Simulation summary

compound & space group & system & theory & remark & result & observed \\
\hline
TiTa & Cmmm & +1% biaxial strain in the (001) plane & DFT (PBE) & - & density of states within about 0.2 eV of the Fermi level 1.740 states/eV per atom; mean Fermi velocity 3.604 10⁵ m/s & - \\
Heusler FeCo2In & Fm-3m & +3% biaxial strain in the (001) plane & DFT (PBE) & - & volume 14 Å³ per atom & unstrained FeCo2In (Fm-3m): volume 11.67 Å³/atom (diffraction) \\
Pb2CaI6 & P3m1 & - & DFT (PBEsol) & - & electron effective mass 0.34 electron masses & - \\
SnReS3Se & P3m1 & - & r2SCAN meta-GGA & - & density of states within about 0.2 eV of the Fermi level 0.414 states/eV per atom & - \\
YSc2GaN4 & R-3m & on the lattice of YSc2InN4 & MACE-MPA-0 (machine-learned potential) & - & shear modulus (Hill average) 56.42 GPa; Young's modulus (Hill average) 148.2 GPa; elastic constant C11 271.6 GPa; elastic constant C12 90.27 GPa; elastic constant C13 46.69 GPa; elastic constant C33 283.1 GPa & - \\
YGeSbTe4 & I-4m2 & - & SevenNet-0 (machine-learned potential) & without LO-TO splitting & highest zone-center phonon 148 cm⁻¹ & - \\
RuCo2PdSi8 & Pmmm & at 4 GPa & PET-OMat-S (machine-learned potential) & - & volume 14 Å³ per atom & - \\
SrAl2ZrO6 & R32 & - & DFT (PBEsol) & - & volume 10 Å³ per atom & - \\
RbLiS & P6_3/mmc & on the lattice of KLiS & DFT (PBEsol) & - & mean distance to the nearest neighbour 2.700 Å; mean distance from the Rb site to its 12 nearest neighbours 3.267 Å & - \\
BAl3P2As2 & P3m1 & - & HSE06 hybrid DFT & - & theoretical smallest direct gap 1.410 eV & - \\
VSiCSn & R3m & - & rev-vdW-DF2 & - & formation energy 0.5 eV per atom & - \\
VSnSe4 & - & sheet, +1% uniaxial strain along a shortest lattice vector & DFT (PBEsol) & doubtful & spin polarisation near the Fermi level 45.25 %; largest spin moment on one atom 0.762 μB & - \\
L12 Fe3Au & - & - & MACE-MPA-0 (machine-learned potential) & without LO-TO splitting & highest zone-center phonon 218 cm⁻¹ & - \\
SnWO5 & Pmc2_1 & -2% uniaxial strain along [001] & r2SCAN meta-GGA & - & lattice constant a 3.436 Å; lattice constant b 11.89 Å; lattice constant c 5.327 Å; density 5.836 g/cm³; mean distance to the nearest neighbour 1.845 Å; shortest distance from O to its first shell of neighbours 1.709 Å & - \\
Ga2Se3 & P6_122 & at 6 GPa & DFT (PBEsol) & - & volume 22 Å³ per atom & Ga2Se3 (Cc) at ambient pressure: volume 24.56 Å³/atom (diffraction) \\
Pb2ZrTiO6 & Amm2 & - & PBE+U & doubtful & hole mass (harmonic mean over directions) 0.602 m_e & - \\